Simulation summary

At the r²SCAN level, Ce2PH2Cl (space group P-3m1) shows an electric field gradient (EFG) Vzz at phosphorus nuclei of -0.36 ×10²¹ V/m², a phosphorus electric field gradient (EFG) asymmetry parameter of 0.34, an electric field gradient (EFG) Vzz at hydrogen nuclei of -0.38 ×10²¹ V/m², a hydrogen electric field gradient (EFG) asymmetry parameter of 0.00, a H NQCC (absolute value) of 0.026 MHz and a highest-frequency H NQR line of 0.020 MHz.

At the r²SCAN level, Fe2Ni5Pt5 (space group C2/m) shows an electric field gradient (EFG) Vzz at iron nuclei of -1.93 ×10²¹ V/m² and an iron electric field gradient (EFG) asymmetry parameter of 0.00.

According to r²SCAN+U, YCu3(OH)6Cl3 (space group P-3m1) has an electric field gradient (EFG) Vzz at yttrium nuclei of 8.61 ×10²¹ V/m², an yttrium electric field gradient (EFG) asymmetry parameter of 0.00, an electric field gradient (EFG) Vzz at copper nuclei of -15.1 ×10²¹ V/m², a copper electric field gradient (EFG) asymmetry parameter of 0.02, a Cu NQCC (absolute value) of 80.1 MHz and a highest-frequency Cu NQR line of 40.1 MHz.

At the r²SCAN level, SrWO4 (strontium tungsten oxide) (space group Cmc21) shows an electric field gradient (EFG) Vzz at strontium nuclei of 8.05 ×10²¹ V/m², a strontium electric field gradient (EFG) asymmetry parameter of 0.32, a Sr NQCC (absolute value) of 59.3 MHz, a highest-frequency Sr NQR line of 9.81 MHz, an electric field gradient (EFG) Vzz at tungsten nuclei of -39.2 ×10²¹ V/m² and a tungsten electric field gradient (EFG) asymmetry parameter of 0.03. When SrWO4 (I41/a) is measured, the quadrupole coupling is 22.4 MHz (for Sr, for ⁸⁷Sr, by nuclear magnetic resonance, on a powder).